## tetragonal InRh₂Fe (P4/mmm), uniaxial strain ∥ [100]: -4.5%, transverse dimensions constant
PBEsol results
net spin moment: 1.05 μB/atom

## orthorhombic Ti₃La (Cmmm), same cell size and shape as LaSc₃
PBEsol results
net spin moment: 0.08 μB/atom

## tetragonal MnBaPF (P4/nmm)
r2SCAN results
net spin moment: 1.21 μB/atom

## tetragonal CoMoNb₂ (P4/mmm), +1.2% strain applied along the [001] axis
LDA results
net spin moment: 0.00 μB/atom

## rhombohedral Zn₃Cd₂CuO₆ (R3)
r2SCAN results
net spin moment: 0.08 μB/atom

## hexagonal PdTiAs (P6̄2m)
LDA results
net spin moment: 0.05 μB/atom

## tetragonal Pb₂Mn (I4/mcm), [110]–[001] shear strain: +1.5%
optB86b-vdW results
net spin moment: 0.00 μB/atom

## PbCr2I6 (C2/m)
PBEsol+SOC results
net spin moment: 0.89 μB/atom

## tetragonal PdCo₂Sc₃ (P4/mmm)
HSE06 results
net spin moment: 0.14 μB/atom

## tetragonal ordered BaEuIn₀.₅Ga₁.₅Al₂ (I4mm)
LDA+U+SOC results
net spin moment: 1.16 μB/atom

## cubic AlCoIrZr (F4̄3m)
WC results
net spin moment: 0.25 μB/atom

## FeB (Cmcm), +6.75% shear strain between [100] and [001]
r2SCAN+rVV10 results
net spin moment: 0.95 μB/atom
lab value: unstrained FeB (FeB type, Pnma): saturation moment per atom = 0.56 μB (bulk magnetic measurements)

## VInO2 (R-3m)
HSE06 results
net spin moment: 0.50 μB/atom

## tetragonal Ru₃MnV₂ (P4/mmm)
r2SCAN results
remark: not the ground state
net spin moment: 0.77 μB/atom

## trigonal Mn₂LuO₆ (P3̄1m)
BEEF-vdW results
net spin moment: 0.56 μB/atom

## Ni2In-type CoMnGe, +2.4% equibiaxial strain in (101̄0), other strain components zero
AM05 results
net spin moment: 1.15 μB/atom
lab value: unstrained CoMnGe (Ni2In type, P63/mmc): saturation moment per atom = 0.9 μB

## monoclinic RuMnAs₄ (P2/m)
r2SCAN results
net spin moment: 0.37 μB/atom

## monoclinic Fe₂Ni₃Co (P2/m)
r2SCAN results
net spin moment: 1.64 μB/atom

## orthorhombic Al₄Co₄TiTa (Cmmm)
HSE06 results
net spin moment: 0.67 μB/atom

## tetragonal TaFeO₄ (I4̄m2), ε_biax = -3.6% in the (001) plane
r2SCAN0 results
net spin moment: 0.00 μB/atom

## tetragonal NiPd₂ (I4/mmm), uniaxial strain ∥ [001]: +3%, transverse dimensions constant
vdW-DF-C09 results
net spin moment: 0.48 μB/atom

## monoclinic MnRuTe₄ (P2/m)
N12 results
net spin moment: 0.47 μB/atom

## Cs2NiF5 (P4/mmm), -1.2% uniaxial strain along [001]
PBEsol+U results
net spin moment: 0.00 μB/atom

## χ-Co₃W
LDA (VWN) results
net spin moment: 0.15 μB/atom

## hexagonal GdCsO₂ (P6₃/mmc)
TASK results
net spin moment: 1.75 μB/atom

## L10 PtFe, same cell size and shape as RuPt
r2SCAN+rVV10 results
net spin moment: 1.76 μB/atom
lab value: unstrained PtFe (P4/mmm): net moment = 1.7 μB/atom

## stannite Cu2MnSnS4 (I-42m), +0.5% biaxial strain in the (110) plane
HSE06 results
net spin moment: 0.62 μB/atom
lab value: unstrained Cu2MnSnS4 (I-42m): saturation moment per atom = 0.5875 μB (in a saturating field, 1.4 K, vibrating-sample magnetometry)

## W2Ru2GeSi7 (P4mm)
r2SCAN results
net spin moment: 0.03 μB/atom

## orthorhombic Ir₂CuCr₃Zr₆ (Cmmm)
TM results
net spin moment: 0.30 μB/atom

## orthorhombic RhMnFe₂La₂Si₄ (C222)
PBEsol results
net spin moment: 0.08 μB/atom

## tetragonal Ag₃Co₄Ti (I4/mmm)
optB88-vdW results
net spin moment: 0.58 μB/atom

## triclinic MoN₂F₄ (P1̄), +1.6% strain applied along the [100] axis
HISS results
net spin moment: 0.29 μB/atom